With r2SCAN, we obtain for Zr₃Si(101) (space group P4₂/n, no. 86) a work function φ of 3.50 eV.
With r2SCAN, we obtain for IrSrO₃ (space group Pnma, no. 62) a K0 of 81 GPa. As measured, it has a bulk modulus of 187.1 GPa.
Calculations on La₅Ge₂Te₂ (space group Cmce, no. 64) with r²SCAN+rVV10 yield a K0 of 50 GPa.
Calculations on Ta₂Cd₄O₉ (space group P3̄c1, no. 165) with r2SCAN yield a density ρ of 8.13 g/cm^3, a signed distance to the hull of all other phases (positive above) of 8 meV per atom and a cohesive energy Ec of 5.21 eV/atom.